HSE06 gives orthorhombic lutetium iridium selenide (LuIrSe3) (space group Pnma) a calculated energy gap of 0.94 eV.

DD-r²SCANH with spin-orbit coupling gives Ba2SrPb2O7 (space group Cm) a calculated energy gap of 1.96 eV.

r²SCAN+U gives Li2ZnSiO4 (space group I-42m) a calculated energy gap of 4.39 eV.

HSE06 predicts that Ac2Ti2As2O3 (space group I4/mmm) has a calculated energy gap of 0.00 eV.

r2SCAN gives trigonal sodium silver lead oxide (NaAg4Pb2O6) (space group P31m) a calculated energy gap of 0.00 eV.

r2SCAN predicts that trigonal intermetallic MnFeAl (space group P3m1) has a calculated energy gap of 0.00 eV.

HSE06 gives ZnSO4 (space group F-43m) a calculated energy gap of 6.50 eV.

HSE06 predicts that monoclinic NaAsTe2 (space group C2/c) has a calculated energy gap of 1.16 eV.

r2SCAN predicts that Cs2Mn3Ag14 (space group R-3m) has a calculated energy gap of 0.00 eV.

HSE06 predicts that orthorhombic copper tantalum sulfide (CuTaS3) (space group Pnma) has a calculated energy gap of 1.26 eV. Measurements on it find a band gap of 1.24 eV (photoluminescence).

HSE06 predicts that rhombohedral cesium iridium oxide (CsIrO2) (space group R-3m) has a calculated energy gap of 3.00 eV.

r2SCAN predicts that trigonal sodium copper sulfide (Na2Cu7S6) (space group P3m1) has a calculated energy gap of 0.00 eV.

r²SCAN+rVV10 gives K2Y4Cu4Se9 (space group C2/m) a calculated energy gap of 0.89 eV.

GW (G₀W₀@r²SCAN) gives monoclinic yttrium tungsten molybdenum nitride (Y2WMoN6) (space group Pc) (start: r²SCAN) a calculated energy gap of 2.03 eV.

r2SCAN predicts that tetragonal Ba2ZrSi2O8 (space group P4bm) has a calculated energy gap of 5.02 eV.

DD-r²SCANH with spin-orbit coupling predicts that triclinic CdAl2SeS3 (space group P1) has a calculated energy gap of 4.31 eV.